Calculated properties

B2PAs (P-4m2, tetragonal), neutral hydrogen interstitial (H_{i}), supercell size: 32 atoms by DFT-PBEsol (remark: doubtful) => theoretical widest gap near the Fermi level 0.204 eV
ordered W0.5Mo0.5GeSi (P4mm, tetragonal) by LAK => density of states within about 0.4 eV of the Fermi level 0.122 states/eV per atom
ordered TlAl0.5In0.5Se2 (I-42m, tetragonal) by DFT-PBEsol => volume 26.1 Å³ per atom
HfTiSi2 (Pmc21), neutral H interstitial, 32-atom cell, from the pure elements by DFT-PBE (remark: doubtful: it includes the strain energy of another functional's geometry) => formation energy 0.24 eV
In5AlN6 (P3m1, trigonal) by DFT-PBEsol => lattice constant a 3.463 Å, lattice constant c 16.91 Å
CuAl2-type Ta2Ni (I4/mcm), (101) surface, 5.8 Å film by DFT-r2SCAN => work function 4.20 eV
CdNiTiTe4 (R3m) by SevenNet-0 (machine-learned potential) (remark: doubtful: it includes the strain energy of another functional's geometry) => formation energy -0.36 eV per atom
bcc Fe (Im-3m), (110) surface, 10.0 Å film by DFT-PBE => work function 4.80 eV; vs experiment: work function = 5.12 eV ((110) face)
orthorhombic barium dichloride (010) (Pnma, orthorhombic), 7.0 Å thick film by PBE0@PBE => electron affinity 1.17 eV
ordered In0.5Ga0.5P0.5Sb0.5 (R3m, rhombohedral), neutral gallium-on-indium antisite defect (Ga_{In}) (next to 1 P and 3 Sb), supercell size: 32 atoms, reference: pure elements by DFT-r2SCAN => formation energy -0.33 eV
Hf3TaS3Se5 (Pm), sheet, 2 layers by DFT (LDA) => density of states within about 0.2 eV of the Fermi level 0.289 states/eV per atom
MgInAlO4 (R3m), (11-20) surface, 4.9 Å film by SevenNet-l3i5 (machine-learned potential) => surface energy 1.20 J/m²